{"formula": "CdMgTe2", "sg": "#123", "xc": "PW91", "volume [Å³ per atom]": 28}
{"formula": "Cs2Se", "sg": "#62", "case": "starting from the P21/c structure", "xc": "DFT (r2SCAN)", "volume [Å³ per atom]": 45}
{"formula": "ZrNb2CN2", "sg": "#164", "xc": "DFT (PBE)", "volume [Å³ per atom]": 11}
{"formula": "AlInGa2Sb4", "sg": "#115", "case": "-1.5% biaxial strain parallel to (100)", "xc": "AM05", "volume [Å³ per atom]": 30}
{"formula": "Ba2STe", "sg": "#166", "case": "+0.75% biaxial strain parallel to (0001)", "xc": "DFT (PBEsol)", "volume [Å³ per atom]": 37}
{"formula": "cubic SrTiO3", "sg": "#221", "xc": "DFT (PBE)", "volume [Å³ per atom]": 12, "observed": "volume 11.91 Å³/atom (diffraction)"}
{"formula": "HfZrTiN3", "sg": "P3m1", "xc": "PET-MAD-S 1.6 (machine-learned potential)", "volume [Å³ per atom]": 11}
{"formula": "CsNbWO6", "sg": "Imma", "case": "+3% biaxial strain in the (100) plane", "xc": "DFT (PBEsol)", "volume [Å³ per atom]": 16}
{"formula": "W2S3Se", "sg": "#25", "xc": "PET-OMAD-S+D3(BJ) (machine-learned potential)", "volume [Å³ per atom]": 17}
{"formula": "Ru3Ni", "sg": "#47", "case": "-1% biaxial strain parallel to (001)", "xc": "DFT (PBE)", "volume [Å³ per atom]": 13}
{"formula": "TiP", "sg": "#194", "xc": "PET-MAD-S 1.6 (machine-learned potential)", "remark": "doubtful: it relaxed to a cell whose proportions differ from the given one's by over 8%", "volume [Å³ per atom]": 15}
{"formula": "PbNbO3", "sg": "#221", "xc": "DFT-LDA", "volume [Å³ per atom]": 13}